Computed values

## Sn2Mo3Ge5 (tin molybdenum germanide) [I-4m2]
PET-OMat-S (machine-learned potential) results
min. optical phonon freq. at Γ (imag. as negative): -112.8 cm⁻¹

## Pt3SSe5 [R3]
DFT (LDA) results
calculated band gap: 0.00 eV

## Li2ZrWO6 (lithium zirconium tungsten oxide) [R3]
HSE06@PBE results
calculated minimum direct band gap: 5.121 eV

## Cd-Ag-Sn compound CdAg2Sn [Fm-3m]
DFT-PBEsol results
mass per unit volume: 9.405 g/cm3
average nearest-neighbor distance ⟨d_NN⟩: 2.948 Å
a-axis lattice constant: 6.808 Å
average distance from the Cd site to its 8 nearest neighbors: 2.948 Å

## ordered PbS0.75Se0.125Te0.125 [R-3m], -1.5% uniaxial deformation along [0001], cell otherwise fixed
DFT-PBE results
average nearest-neighbor distance ⟨d_NN⟩: 3.017 Å
shortest S–X distance (X in the first shell): 2.991 Å
maximum distance from S to its first-shell neighbors: 3.005 Å

## V9Co4NiSi8 (vanadium cobalt nickel silicide) [Immm]
DFT-PBE results
highest spin magnetic moment among all atomic sites: 0.000 Bohr magnetons

## AlBP2 [P-4m2]
DFT-HSE06 results
calculated minimum direct band gap: 1.451 eV

## B2 GdMg [Pm-3m]
DFT-PBEsol results
a-axis lattice constant: 3.780 Å
mass per unit volume: 5.582 g/cm3
average nearest-neighbor distance ⟨d_NN⟩: 3.274 Å
measured: a = 3.818 Å (CsCl type), density = 5.442 g/cm³ (CsCl type, powder, 302 K, X-ray diffraction)

## Pd-Ni compound PdNi [R-3m], biaxially strained by +1.5% in the (0001) plane
DFT-PBEsol results
density of states within about 0.2 eV of the Fermi energy: 1.589 states/eV per atom
average v_F: 2.894 10⁵ m/s
spin polarization near E_F: -76.54 %
highest spin magnetic moment among all atomic sites: 0.792 Bohr magnetons
ΔE vs. the undeformed cell: 6.178 meV atom⁻¹
avg. in-plane stress (+ = tension): 5.248 GPa

## CsCl-type RbI [Pm-3m], on the lattice of KI
DFT-r2SCAN results
calculated band gap: 4.46 eV
measured: unstrained RbI (rocksalt, Fm-3m): band gap = 6.1 eV

## ordered LiTa0.5Nb0.5O3 [R3], +3% strain applied along the [0001] axis
PET-OMAD-S (machine-learned potential) results
V/N: 10.6 A^3/atom

## Ag [Fm-3m]
GFN1-xTB (tight binding) results
VRH shear modulus G: 21.97 GPa
E_VRH: 61.87 GPa
elastic stiffness coefficient c11: 130.5 GPa
elastic stiffness coefficient c12: 103.2 GPa
elastic stiffness coefficient c44: 30.20 GPa
ν (Hill average): 0.408
measured: shear modulus = 28 GPa (fcc), Young's modulus = 76 GPa (fcc, annealed), C11 = 124 GPa (single crystal, 300 K), C12 = 89.7 GPa (single crystal, 293 K, isothermal), C44 = 46 GPa (single crystal, 300 K), Poisson's ratio = 0.38 (298 K)

## WSTe [P-3m1]
vdW-DF results
V/N: 24.2 A^3/atom

## Pt-Ag-Cu compound PtAgCu3 [Cm]
DFT-PBE results
V/N: 13.9 A^3/atom

## zinc-blende ZnSe, biaxially strained by -1.5% in the (001) plane
DFT-PBE results
V/N: 23.9 A^3/atom
measured: unstrained ZnSe (F-43m): volume = 22.55 Å³/atom (diffraction)

## HfZr2Nb2N5 (hafnium zirconium niobium nitride) [I4mm], under an applied pressure of 20 GPa
MS2 results
V/N: 10.6 A^3/atom

## YNbSi2 (yttrium niobium silicide) [Pmc21]
r2SCAN+SOC results
density of states within about 0.2 eV of the Fermi energy: 0.253 states/eV per atom

## Ti2SnCN2 [P3m1]
DFT-PBEsol results
density of states within about 0.2 eV of the Fermi energy: 0.243 states/eV per atom

## GeSe2 (germanium diselenide), ultrathin sheet, under an in-plane biaxial strain of +1.6%
DFT-PBE results
density of states within about 0.2 eV of the Fermi energy: 0.248 states/eV per atom

## ordered In0.5Al0.5As0.5Sb0.5 [R3m], biaxially strained by -3.6% in the (0001) plane
DFT-PBE results
min. optical phonon freq. at Γ (imag. as negative): 45.01 cm⁻¹

## MoSi4C5 [P3m1], +1.6% strain applied along the [11-20] axis
GFN1-xTB (tight binding) results
V/N: 12.0 A^3/atom

## MnZnSe2 (manganese zinc selenide) [C2/m], biaxially strained by +2% in the (001) plane
PBEsol+U results
net spin moment: 0.00 μB/atom

## Co-Pt-Cu compound CoPtCu2 [P2/m]
DFT-PBE results
ΔE_f: -0.01 eV/atom

## PdO8ICl [R3]
DFT (LDA) results
calculated minimum direct band gap: 0.150 eV